DFT results

C6HfMo2Ta2W (Pm, monoclinic) by PBEsol → theoretical Eg 0.00 eV
BiSbSnTe4 (R3m, rhombohedral), 2D form, layer count 1 by PBEsol → theoretical Eg 0.66 eV
GaO4P (C2221, orthorhombic) by HSE06 → theoretical Eg 6.55 eV [observed: GaO4P (P3121): band gap = 7.1 eV]
AlH6La (R-3m, rhombohedral), (11-20) surface, film 6.4 angstroms in thickness by HSE06@PBE → theoretical Eg 3.45 eV
Mg5Zn3 (Amm2, orthorhombic) by PBE → theoretical Eg 0.00 eV
CGaTa2, slab model of the (10-10) surface, ≈8-Å-thick layer with the outermost Ga substituted by Mg, indices in the ordered crystal's lattice basis by PBEsol → theoretical Eg 0.00 eV
In3AlGa2Se6, sheet by HSE06@PBE → theoretical Eg 2.64 eV
γ-F2Sn by LDA → theoretical Eg 3.09 eV
GePdPt3Si3 (Pm, monoclinic) by PBE → theoretical Eg 0.00 eV
rhombohedral Bi (R-3m, rhombohedral), (10-11) surface, film 7.4 angstroms in thickness by PBE → theoretical Eg 0.00 eV [observed: bulk Bi (R-3m): smallest direct gap = 0.01 eV (0 K, L-point gap of a semimetal, indirect band overlap)]
CSi (P3m1, trigonal), (11-20) surface, film 6.2 angstroms in thickness by optB88-vdW → theoretical Eg 0.00 eV [observed: bulk CSi (phase not stated): band gap = 3.3 eV]
Ge4SSe2Te (Pm, monoclinic) by HSE06@PBE → theoretical Eg 1.20 eV
Cs2F6Ni (Fm-3m, cubic), (110) surface, film 9.4 angstroms in thickness by PBE → theoretical Eg 1.36 eV
trigonal F6GeK2, (10-10) surface, film 14.6 angstroms in thickness by HSE06@PBE → theoretical Eg 8.31 eV
CSi9 (R3m, rhombohedral) by PBEsol → theoretical Eg 0.00 eV
KNaPd4O6 (R3m) by HSE06@PBE → theoretical Eg 1.58 eV
AlN (F-43m), (110) surface, 9.3 Å film by HSE06@PBE → theoretical Eg 3.84 eV [observed: bulk AlN (zinc blende, F-43m): band gap = 5.34 eV (indirect)]
SSb2SeTe (P21/m, monoclinic) by LDA → theoretical Eg 0.00 eV
AsGa3PSb (Cm, monoclinic), (010) surface, film 4.1 angstroms in thickness by PBE0@PBE → theoretical Eg 2.85 eV
CdSe2O5 (C2/c) by PBEsol+D3 → theoretical Eg 2.91 eV
GeHfTe4 (Cmc21, orthorhombic), (110) surface, film 11.5 angstroms in thickness by HSE06@PBE → theoretical Eg 0.96 eV [observed: bulk GeHfTe4 (Cmc21): band gap = 0.6 eV (UV-vis-NIR absorption)]
ClCs, slab model of the (110) surface, approximately 14 Å thick by r2SCAN+D4 → theoretical Eg 5.18 eV
CuLiS (P42/mmc, tetragonal), (101) surface, film 12.7 angstroms in thickness by HSE06+D4 → theoretical Eg 2.17 eV [observed: CuLiS (phase not stated): optical gap = 2.5 eV (forbidden direct transition assumed, sputtered film, optical transmission and reflection)]
SeTi (Pnma, orthorhombic), (001) surface, film 12.3 angstroms in thickness by PBEsol → theoretical Eg 0.00 eV
InAlO3 (C2/m) by PBEsol → theoretical Eg 2.49 eV
HfO2 (P42/nmc) by PBE0@PBE → theoretical Eg 7.14 eV [observed: HfO2 (phase not stated): band gap = 5.9 eV]
Si3Sn (I-42d, tetragonal) by LAK → theoretical Eg 0.00 eV
WS2 (P63/mmc) by LDA → theoretical Eg 0.80 eV [observed: band gap = 1.35 eV (indirect)]
F4MgNi (Cmmm, orthorhombic) by PBE (remark: doubtful) → theoretical Eg 1.23 eV
As3IZn2 (C2/c, monoclinic) by HSE06@PBE → theoretical Eg 1.59 eV
GeO4Sn (Cmmm, orthorhombic) by HSE06@PBE → theoretical Eg 2.76 eV
InLa6Mg (Cm, monoclinic), (010) surface, film 5.6 angstroms in thickness by PBE → theoretical Eg 0.00 eV